DFT results

zirconium silicon sulfide (ZrSiS) in P4/nmm, +2.4% equibiaxial strain in (001) by DFT-PBE -> lowest optical phonon frequency at Γ (imaginary shown as negative) 118.4 cm^-1
VWN2 in Pmm2 by PET-OMat-S (machine-learned potential) -> lowest optical phonon frequency at Γ (imaginary shown as negative) 203.0 cm^-1
w-boron nitride in P6_3mc by PBE+D3(BJ)-ATM -> lowest optical phonon frequency at Γ (imaginary shown as negative) 473.2 cm^-1, average high-frequency dielectric constant 4.611, long-wavelength index of refraction (isotropic average) 2.147, birefringence n_∥ − n_⊥ relative to the optic axis 0.037 [lab value: BN (cubic): electronic permittivity 4.5 (polycrystal, 298 K, hot-pressed compact of crystallites, infrared reflectivity oscillator analysis); BN (hexagonal layered (hBN), P63/mmc): size of the birefringence 0.9 (single crystal, at 250 nm, optically negative, imaging spectroscopic ellipsometry); BN (phase not stated): refractive index 2.117 (at 589 nm, 4-coordinate polymorph)]
PbCdS2 in R-3m by DFT-PBEsol -> lowest optical phonon frequency at Γ (imaginary shown as negative) 67.15 cm^-1
ordered PbHf0.5Zr0.5O3 in P4/mmm by SevenNet-0 (machine-learned potential) -> lowest optical phonon frequency at Γ (imaginary shown as negative) -127.9 cm^-1
HfSSe, isolated sheet, uniaxially strained by +0.8% along a shortest lattice vector by MACE-MPA-0 (machine-learned potential) -> lowest optical phonon frequency at Γ (imaginary shown as negative) 113.4 cm^-1
RuPdNi2Si4 in Pm by SevenNet-0 (machine-learned potential) -> lowest optical phonon frequency at Γ (imaginary shown as negative) 89.93 cm^-1
MnCd2ZnO4 in P3m1 by PET-OMat-S (machine-learned potential) -> lowest optical phonon frequency at Γ (imaginary shown as negative) 42.37 cm^-1
GeYSbSe4 in I-4m2 by PET-OMat-S (machine-learned potential) -> lowest optical phonon frequency at Γ (imaginary shown as negative) -107.5 cm^-1
LaSn2 in Cmce by MACE-MPA-0 (machine-learned potential) -> lowest optical phonon frequency at Γ (imaginary shown as negative) -33.38 cm^-1
CdI2-type platinum dioxide, +3.6% equibiaxial strain in (0001) by DFT (LDA) -> lowest optical phonon frequency at Γ (imaginary shown as negative) 492.2 cm^-1
BiSbSeTe2 in R3m, +3.6% equibiaxial strain in (0001) by PET-OMat-S+D3(BJ) (machine-learned potential) -> lowest optical phonon frequency at Γ (imaginary shown as negative) 44.52 cm^-1
BaYMn2O5 in P4/mmm by PET-OMat-S (machine-learned potential) (remark: not the ground state) -> lowest optical phonon frequency at Γ (imaginary shown as negative) 29.28 cm^-1
HfGe2SiO8 in C2/m by SevenNet-0+D3(BJ) (machine-learned potential) -> lowest optical phonon frequency at Γ (imaginary shown as negative) 96.64 cm^-1
LaCuZn in Imm2 by PBE+D3(BJ) -> lowest optical phonon frequency at Γ (imaginary shown as negative) 64.38 cm^-1
palladium(II) bromide (PdBr2), isolated sheet by DFT-PBE -> lowest optical phonon frequency at Γ (imaginary shown as negative) -38.84 cm^-1